DFT results

Ag$_2$HgCl$_3$I [P1] was studied in DFT-PBEsol, where its formation energy from the elements equals -0.49 eV/atom.
Within DFT (LDA), Cd$_2$Zn$_5$Te$_7$ [R3m] (remark: doubtful: it includes the strain energy of another functional's geometry) is found to have a formation energy from the elements of -0.35 eV/atom.
Within SevenNet-l3i5 (machine-learned potential), CoZn$_5$ [R32] is found to have a formation energy from the elements of -0.06 eV/atom.
Within DFT-r2SCAN, Hf3GeO8 [Pmmm] is found to have a formation energy from the elements of -3.20 eV/atom.
Within PET-OMat-S (machine-learned potential), TaWMo$_2$P$_4$ [Fmm2] is found to have a formation energy from the elements of -0.66 eV/atom.
Ga5PN2Sb2 [R3m] was studied in WC (remark: doubtful: it includes the strain energy of another functional's geometry), where its formation energy from the elements equals -0.01 eV/atom.
Within DFT (LDA), CoNiCu [I4mm] is found to have a formation energy from the elements of 0.07 eV/atom.
Rb$_2$PbZnF$_6$ [Fm$\bar{3}$m] was studied in SCAN (remark: doubtful: it includes the strain energy of another functional's geometry), where its formation energy from the elements equals -2.73 eV/atom.
MgHf2C [R-3m] was studied in r2SCAN+SOC, where its formation energy from the elements equals -0.58 eV/atom.
VP$_2$ [C2/m] was studied in DFT-r2SCAN, where its formation energy from the elements equals -0.66 eV/atom.
Experimentally, KAlO2 (Pbca) has a formation enthalpy of -1141 kJ/mol (298 K). Within MACE-MPA-0+D3(BJ) (machine-learned potential), KAlO$_2$ [Pna2$_1$] is found to have a formation energy from the elements of -2.78 eV/atom.
In$_2$Ti$_2$O$_7$ [C2/m] was studied in DFT-PBEsol, where its formation energy from the elements equals -2.42 eV/atom.
Zr$_2$RuVN$_4$ [P3m1] was studied in MS-B86bl, where its formation energy from the elements equals -0.62 eV/atom.
Within r2SCAN+SOC, Ga$_2$Al$_2$P$_3$Sb [P3m1] (remark: doubtful: it includes the strain energy of another functional's geometry) is found to have a formation energy from the elements of -0.48 eV/atom.
Within DFT-HSE06, AuAs$_3$O$_8$ [C2/m] is found to have a formation energy from the elements of -0.93 eV/atom.
Experimentally, RbICl2 (Pnma) has a formation enthalpy of -491.3 kJ/mol (powder, reaction calorimetry with aqueous silver nitrate). Within DFT-HSE06, RbICl2 [R-3m] is found to have a formation energy from the elements of -1.16 eV/atom.